- BiSO3F (P21/m), (010) surface, 7.1 Å film: HSE12+SOC theoretical smallest direct gap 3.863 eV
- CsTiO6I(11-20) slab (P312), film 7.8 angstroms in thickness: HISS+SOC theoretical smallest direct gap 4.698 eV
- Sb2AsS2 (C2/m): HSE06+D3 theoretical smallest direct gap 0.827 eV
- GeSiO4(010) slab (Pc), film 7.1 angstroms in thickness: DFT (PBEsol) theoretical smallest direct gap 3.040 eV
- SnO2(001) slab (Pnma), film 16.9 angstroms in thickness: hybrid DFT (HSE06) theoretical smallest direct gap 3.298 eV [measured: bulk SnO2 (P42/mnm): band gap 3.6 eV (300 K, optical)]
- Cs3Rb3Bi2(11-20) slab (P3m1), film 12.9 angstroms in thickness: hybrid DFT (HSE06) theoretical smallest direct gap 0.363 eV
- WMoS2Se2 (P2/m), 2D sheet, number of layers: 3: HSE06+D3 theoretical smallest direct gap 2.009 eV [measured: WMoS2Se2 (alloy, P63/mmc): optical gap 1.74 eV (nanostructure, UV-Vis absorbance)]
- Ca2MgWN4(010) slab (Pmn21), film 12.8 angstroms in thickness: HISS theoretical smallest direct gap 2.802 eV
- CaYAgS3(010) slab (P21/m), film 7.8 angstroms in thickness: DFT (r2SCAN) theoretical smallest direct gap 2.404 eV
- Ge3SSeTe(010) slab (Cm), film 4.0 angstroms in thickness: hybrid DFT (HSE06) theoretical smallest direct gap 1.639 eV
- K3LaBr6 (R-3), (11-20) surface, 4.1 Å film: rev-vdW-DF2 theoretical smallest direct gap 2.112 eV
- Na3As-type Na3P: DFT (LDA) theoretical smallest direct gap 0.387 eV